First-principles data

As measured, MgBi2O6 (P42/mnm) has a band gap of 1.8 eV (approximate, n-type conducting). DFT (r2SCAN) predicts that trirutile-type MgBi2O6 (ε_biax = +0.5% in the (001) plane) (remark: doubtful: the gap is so narrow that the bands may be crossed or inverted) has a calculated direct gap Eg,dir of 0.088 eV.
DFT (r2SCAN) predicts that the tantalum tungsten vanadium germanide TaW3V4Ge4 (space group I4mm) has an atomic volume of 14.6 Å³ per atom.
hybrid DFT (HSE06) gives the zinc titanium tin oxide Zn2TiSnO6 (space group R3) a calculated band gap of 4.47 eV.
DFT (r2SCAN) predicts that intermetallic LaPd2Ga3 (space group P6/mmm) (at the lattice parameters of LaCu2Ga3) has a bulk resistivity × MFP, c direction of 13.39 10⁻¹⁶ Ω m².
hybrid DFT (HSE06) predicts that ordered Cs0.5Na0.5Li2As0.5P0.5 (space group Pmm2) has a formation energy from the elements of -0.58 eV atom⁻¹.
DFT (r2SCAN) gives MgGa2SiN4 (space group I-42m) a calculated band gap of 3.32 eV.
DFT-PBEsol gives Sn3Ge4C3 (space group Cm) (remark: doubtful: the k-mesh, or the interpolation on it, may be too coarse) a density of electronic states g(E) within roughly 0.4 eV on either side of the Fermi level of 0.232 states/eV per atom.
MS-PBEl gives YRhCoP2 (space group I-4m2) (remark: not the ground state) a net spin moment of 0.26 μB per atom.
DFT-PBEsol predicts that intermetallic Ta3Au2 (space group I4/mmm) has an atomic volume of 17.2 Å³ per atom.
r2SCAN+D4 gives HHgCl3 (space group P-1) a lowest zone-center optical phonon frequency (negative if imaginary) of 19.21 cm^-1, a relative permittivity εr (electronic contribution, averaged over directions) of 2.951 and a zero-frequency electronic refractive index (directional average) of 1.718.
PET-MAD-S 1.6 (machine-learned potential) predicts that Ge3O4 (space group Pbam) has an atomic volume of 13.1 Å³ per atom.
hybrid DFT (HSE06) gives Ca2BiNbO6 (space group C2/m) a formation energy from the elements of -2.53 eV atom⁻¹.
hybrid DFT (HSE06) gives Ag2ZnSnSe3S (space group Cm) an average electron effective mass of 0.12 m₀.
Experimentally, unstrained CoFe (ordered CsCl type, Pm-3m) has an ordered moment of 3.05 μB (for Fe, approximate). hybrid DFT (HSE06) predicts that B2 CoFe (space group Pm-3m) (+2.4% biaxial strain in the (110) plane, other dimensions held) has a density of electronic states g(E) within roughly 0.2 eV on either side of the Fermi level of 0.124 states/eV per atom, a DOS spin polarization near EF of 90.99 %, a maximum spin magnetic moment on a single atom of 3.365 Bohr magnetons, a ΔE vs. the undeformed cell of 17.23 meV atom⁻¹ and a half-trace of the in-plane stress tensor (compression negative) of 9.289 GPa.
OFR2 predicts that MgMnPt2 (space group Pmmm) has a density of electronic states g(E) within roughly 0.4 eV on either side of the Fermi level of 0.337 states/eV per atom and a maximum spin magnetic moment on a single atom of 3.968 Bohr magnetons.
rVV10 gives W2MoS5Te (space group Cm) an atomic volume of 20.2 Å³ per atom.
OFR2 gives Sr2Li2CoO2S2 (space group I4/mmm) (-0.75% uniaxial strain along [001]) a calculated band gap of 0.00 eV.
PET-OMat-S (machine-learned potential) gives ordered YHf0.75Zr0.25Bi (space group C2/m) a lowest zone-center optical phonon frequency (negative if imaginary) of 31.95 cm^-1.
DFT (r2SCAN) predicts that ScGaAl2N4 (space group P2/m) has a calculated direct gap Eg,dir of 2.282 eV.
WC gives Heusler ZrPd2Al (space group Fm-3m) a density of electronic states g(E) within roughly 0.2 eV on either side of the Fermi level of 0.688 states/eV per atom and an average vF of 3.938 10⁵ m/s.
hybrid DFT (HSE06) gives the zirconium titanium oxide ZrTi5O3 (space group P31m) a density of electronic states g(E) within roughly 0.2 eV on either side of the Fermi level of 0.235 states/eV per atom.
In the lab, unstrained ZrGeO4 (I41/a) shows a highest zone-centre phonon of 802 cm⁻¹ (powder, Raman spectroscopy). DFT (r2SCAN) gives ZrGeO4 (space group I41/amd) (+0.5% biaxial strain in the (001) plane) (remark: without LO-TO splitting) a top zone-centre optical mode of 901 cm^-1.
DFT-PBEsol predicts that CeLiGe (space group P63/mmc) (remark: doubtful) has a density of electronic states g(E) within roughly 0.2 eV on either side of the Fermi level of 2.320 states/eV per atom.
HLE17 predicts that Ag2ZnSiSSe3 (space group Cm) (ε_biax = -0.8% in the (100) plane) has a calculated band gap of 1.35 eV.